Simulation summary

In experiments on unstrained InS (orthorhombic, Pnnm), the electron mass is 0.4 m_e. When InS [C2/m] (+1% biaxial strain in the (001) plane, other dimensions held) is calculated with rev-vdW-DF2, the effective mass of electrons is 0.27 m0.
We ran PBEsol on AgAl [P-6m2] (+2.4% uniaxial strain along [0001]) and found that its calculated VBM–CBM gap is 0.00 eV.
We ran r2SCAN on an atomically thin sheet of Hf3ZrSe8 (+6% uniaxial strain along a shortest lattice vector, other dimensions held) and found that its hole conductivity effective mass (directional harmonic mean) is 0.206 m0.
When HAlO2 [Pmn21] is calculated with PBE (remark: doubtful), the min. O–1NN distance is 1.039 Å and the distance from O to its farthest first-shell neighbor is 1.514 Å.
We ran LDA on CdHgAsI [No. 160] (-3% biaxial strain in the (0001) plane, other dimensions held) and found that its ⟨dNN⟩ is 2.597 Å, its min. Cd–1NN distance is 2.513 Å and its distance from Cd to its farthest first-shell neighbor is 2.513 Å.
In experiments on SiO2 (P42/mnm), the optical gap is 8.75 eV (single crystal, 290 K, optical absorption threshold). We ran HSE06@PBE on orthorhombic tridymite (silica) [No. 20] and found that its calculated minimum vertical band gap is 7.352 eV.
We ran PBE on Mg2ZnO3 [No. 187] (-1.2% uniaxial strain along [1-100]) and found that its ε(0) is 10.6.
We ran LDA on AgCu2Sn [No. 166] (at 4.5 GPa) and found that its average volume per atom is 14.6 Å³ per atom.
When Au3In2Sn [No. 12] is calculated with PBE, the near-Fermi-level density of states (DOS, window half-width ≈ 0.2 eV) is 0.291 states/eV per atom.
We ran revPBE on Hf4VC5 [R-3m] and found that its near-Fermi-level density of states (DOS, window half-width ≈ 0.2 eV) is 0.282 states/eV per atom.
When Ag2CuAl9 [No. 123] (+2.4% biaxial strain in the (001) plane) is calculated with PBE, the near-Fermi-level density of states (DOS, window half-width ≈ 0.4 eV) is 0.370 states/eV per atom, the strain energy is 7.400 meV per atom and the mean in-plane stress (negative in compression) is 3.239 GPa.
We ran PET-OMat-S (machine-learned potential) on TiV3Co4Si4 [No. 6] and found that its polycrystalline shear modulus in the Voigt-Reuss-Hill approximation is 102.0 GPa, its aggregate Young's modulus Y (VRH) is 260.7 GPa, its Poisson's ratio (Voigt–Reuss–Hill average) is 0.278, its polycrystalline longitudinal sound velocity is 7.324 km s⁻¹, its polycrystalline shear wave velocity is 4.064 km s⁻¹ and its Debye temperature from elastic constants is 583.9 K.
As measured, CuAlO2 (R-3m) has a volume of 10.04 Å³/atom (diffraction). When copper aluminum oxide [No. 156] is calculated with LDA, the average volume per atom is 10.6 Å³ per atom.
When HfTi3O8 [No. 10] (-1.5% biaxial strain in the (100) plane) is calculated with PBEsol, the calculated VBM–CBM gap is 2.10 eV.
Experimentally, TaN (P63/mmc) has a volume of 9.89 Å³/atom (diffraction). When tantalum nitride [No. 194] is calculated with PBEsol, the average volume per atom is 10.6 Å³ per atom.
When In2NP [No. 156] (+0.8% biaxial strain in the (10-10) plane) is calculated with LDA, the calculated VBM–CBM gap is 0.00 eV.